Simulation summary

Crystal; Symmetry; Case; Functional; Remark; Result; observed
Al₆PtGe₂; P-62m, no. 189; -; PET-OMAD-S (machine-learned potential); -; "G_Hill 40.95 GPa; Young's modulus (Voigt–Reuss–Hill average) 107.0 GPa; C11 159.4 GPa; C12 81.91 GPa; C13 51.61 GPa; C33 145.6 GPa"; -
Cs3Ag3Sb2; R-3m; -; r²SCAN+SOC; -; volume per atom 38 Å3/atom; -
ScCs₂FrF₆; I4/m, no. 87; -; PET-MAD-S 1.6 (machine-learned potential); -; "C11 41.37 GPa; C12 20.23 GPa; C13 25.57 GPa; C33 69.99 GPa; C44 -19.29 GPa; largest normal-mode wavenumber at the simulation cell's Brillouin-zone center 479.7 cm-1"; -
AgLi₃Te; P6₃/m, no. 176; -; r²SCAN; -; density of states within about 0.2 eV of the Fermi energy 0.276 states/eV per atom; -
CdFr₂H₄; I4/mmm, no. 139; [001], [110] shear strain component = +1.8%; GGA-PBEsol; -; lowest zone-center optical phonon frequency (negative if imaginary) -59.10 cm-1; -
SnGeSi; Imm2, no. 44; -; SevenNet-l3i5 (machine-learned potential); without LO-TO splitting; highest Γ-point phonon frequency 437 cm-1; -
InLuSe₂; R3m, no. 160; (0001) plane strained biaxially by +1%; PET-MAD-S 1.6 (machine-learned potential); without LO-TO splitting; highest Γ-point phonon frequency 165 cm-1; -
AlGa₃PAs₃; Amm2, no. 38; (001) biaxial strain, ε∥ = +1.5%, ε⊥ = 0; r²SCAN; -; theoretical electronic band gap 1.2 eV; -
CrSrO₄; I4₁/amd, no. 141; -; DFT-LDA; -; theoretical Eg^dir 2.409 eV; -
As₂OS₂; P4/nmm, no. 129; -; r²SCAN+D3(BJ); -; volume per atom 17 Å3/atom; -
Mo; -; +0.5% uniaxial deformation along [110]; HSE; -; theoretical electronic band gap 0.0 eV; unstrained Mo (Im-3m): band gap = 0 eV (a metal, no gap)
NbW₂; Cmcm, no. 63; (100) plane strained biaxially by -1.2%; r²SCAN; -; lowest zone-center optical phonon frequency (negative if imaginary) 123.3 cm-1; -
Ru₂TaSi; P4/mmm, no. 123; same cell size and shape as WRu₂Si; rev-vdW-DF2; -; theoretical electronic band gap 0.0 eV; -
AlCu₂BS₄; I-4, no. 82; (001) plane strained biaxially by +0.8%; HSE; -; "theoretical Eg^dir 2.978 eV; strain energy per atom 0.762 meV atom⁻¹; ⟨σ∥⟩ (tension positive) 0.920 GPa"; -
AlGa₂B₂Sb₅; R3m, no. 160; -; r²SCAN+rVV10+SOC; -; volume per atom 24 Å3/atom; -
Zn₄HgS₂Te₃; R3m, no. 160; -; Stillinger-Weber (force field); -; bulk elastic modulus 80 GPa; -
AlZn₃Pt₄; I4/mmm, no. 139; -; SevenNet-l3i5 (machine-learned potential); -; lowest zone-center optical phonon frequency (negative if imaginary) 53.26 cm-1; -
Zn₄HgTe₅; R3m, no. 160; uniaxial ε_[1-100] = +3%, ε⊥ = 0; HSE; -; "theoretical Eg^dir 1.123 eV; strain energy per atom 6.392 meV atom⁻¹; applied uniaxial stress (σ > 0 for tension) 2.210 GPa"; -
perovskite TaKO₃; -; Pm-3m starting model; r²SCAN; without LO-TO splitting; highest Γ-point phonon frequency 534 cm-1; highest zone-centre phonon = 543 cm⁻¹ (powder, 300 K, infrared reflectivity)
Al₂Ga₄BP₇; R3m, no. 160; -; HSE; -; "theoretical Eg^dir 1.472 eV; hole conductivity effective mass (directional harmonic mean) 0.282 m₀"; -
Al₅P₂AsSb₂; R3m, no. 160; -; GGA-PBEsol; doubtful; static k value 12; -
RbBrF; I4/mmm, no. 139; -; AM05; -; lowest zone-center optical phonon frequency (negative if imaginary) 44.51 cm-1; -
CdPb₅S₆; C2/m, no. 12; -; PET-OMAD-S (machine-learned potential); -; "G_Hill 23.64 GPa; Young's modulus (Voigt–Reuss–Hill average) 62.18 GPa; ν_VRH 0.315; isotropic aggregate VP 3.416 km s⁻¹; speed of sound (shear waves, polycrystal) 1.774 km s⁻¹; Debye temperature from elastic constants 203.0 K"; -
InAlSc₂; Fm-3m, no. 225; -; HSE; without LO-TO splitting; highest Γ-point phonon frequency 248 cm-1; -
LiRhTe2; P-3m1; -; r²SCAN+rVV10; -; "density of states within about 0.2 eV of the Fermi energy 0.220 states/eV per atom; average electron speed at the Fermi level 3.209 10⁵ m/s"; -
InCaGe; P6₃/mmc, no. 194; -; GAM; -; density of states within about 0.2 eV of the Fermi energy 0.516 states/eV per atom; -
ScTiAg; P4/nmm; -; HSE; -; density of states within about 0.2 eV of the Fermi energy 0.601 states/eV per atom; -
CaCdRuZn3; R3m; -; PET-OMAD-S (machine-learned potential); -; largest normal-mode wavenumber at the simulation cell's Brillouin-zone center 269.6 cm-1; -
Mo₂N; R-3m, no. 166; at p = 8 GPa; vdW-DF3-opt1; -; "density of states within about 0.2 eV of the Fermi energy 0.557 states/eV per atom; average electron speed at the Fermi level 4.195 10⁵ m/s"; -
CdY₂Mg; P4mm, no. 99; -; PET-OMat-S (machine-learned potential); -; heat of formation -0.1 eV/atom; -
MnRu2Bi; Fm-3m; on the lattice of MnRu2Sb; HISS; -; net spin moment 1.1 μB per atom; -
Fr₆H₂Br₃Cl; Cm, no. 8; -; PBE0+SOC; -; volume per atom 46 Å3/atom; -